Calculated properties

Calculations on In₃Zr₂Hf₃ (Immm, #71) with PBEsol yield a computed VBM–CBM gap of 0.0 eV.
With AM05, we obtain for Cu₃Ni₂ (Immm, #71) ((100) biaxial strain, ε∥ = +2%, ε⊥ = 0) a computed VBM–CBM gap of 0.0 eV.
Calculations on Zr2HfTaC2N2 (C2/m) with HSE06 yield a computed VBM–CBM gap of 0.0 eV.
Calculations on Sc₂SSeTe (Pm, #6) with MVS yield a computed VBM–CBM gap of 0.8 eV.
With r2SCAN, we obtain for Ga₅NPAs₃ (Cm, #8) (under 8 GPa) a computed VBM–CBM gap of 0.5 eV.
With PBEsol, we obtain for Pr₂O₂Se (P3̄m1, #164) (with the lattice vectors of Pr₂O₂S) a computed VBM–CBM gap of 0.0 eV.
With r2SCAN, we obtain for AlZnCo₂Rh₂Ti₂ (Imma, #74) a computed VBM–CBM gap of 0.0 eV.
Calculations on Mn₂BeMgTe₄ (Cm, #8) with evGW@r²SCAN yield a computed VBM–CBM gap of 3.3 eV.
Calculations on SnNi₆Cr (P4/mmm, #123) (-1% uniaxial deformation along [001]) with PBEsol+DMFT yield a computed VBM–CBM gap of 0.0 eV.
With r2SCAN, we obtain for BaSrIrMg (R3m) (+1.2% biaxial strain in the (0001) plane) a computed VBM–CBM gap of 0.0 eV.
Calculations on Pd6AuCu2Sn3 (Pmmm) with HSEsol+SOC yield a computed VBM–CBM gap of 0.0 eV.
With PBEsol, we obtain for Sc₄HgP₄Te (R3m, #160) (with the lattice vectors of HgIn₄P₄Te) a computed VBM–CBM gap of 0.2 eV.
With rev-vdW-DF2, we obtain for Sn₂VHfS₈ (P3m1, #156) (under biaxial strain of -0.5% in the (0001) plane) a computed VBM–CBM gap of 0.0 eV.
With HSE06, we obtain for Ni₃P₂ (P4̄m2, #115) (+3% uniaxial deformation along [100]) a computed VBM–CBM gap of 0.0 eV.
With r²SCAN+D3(BJ), we obtain for AsS (C2/c) (at 6 GPa) a computed VBM–CBM gap of 1.2 eV. In the lab, AsS (P21/c) at ambient pressure shows a band gap of 2.4 eV (single crystal, photoconductivity threshold).
Calculations on AgBC₄N₄ (P4̄3m, #215) (-1.6% uniaxial deformation along [001]) with DD-r²SCANH yield a computed VBM–CBM gap of 8.5 eV.
With r2SCAN, we obtain for AgCoRuV (Pmmm, #47) (remark: doubtful) a computed VBM–CBM gap of 0.0 eV.
With rVV10, we obtain for SnWS3Se (R3m) a computed VBM–CBM gap of 0.0 eV.
Calculations on GaLaN₂ (P3₁21, #152) (-1.2% uniaxial deformation along [0001]) with HSE06 yield a computed VBM–CBM gap of 3.9 eV.
Calculations on Zn₂HgCd₂Te₅ (I4̄m2, #119) with GW (G0W0@r²SCAN) yield a computed VBM–CBM gap of 1.6 eV.
Calculations on Fe₂SrBa₃S₉ (P3m1, #156) with HSE06 (remark: not the ground state) yield a computed VBM–CBM gap of 0.0 eV.
With HSE06, we obtain for Fe₂Ti₃Zr₆Hf₃Se₄ (P31m, #157) (under 6 GPa) a computed VBM–CBM gap of 0.0 eV.
Calculations on Sn₂GePb (P6̄m2, #187) ((101̄0) biaxial strain, ε∥ = +1.6%, ε⊥ = 0) with HSE06 yield a computed VBM–CBM gap of 0.0 eV.
Calculations on delafossite AlCuO₂ (R3̄m, #166) (+2% uniaxial deformation along [0001]) with r²SCAN0 yield a computed VBM–CBM gap of 4.3 eV.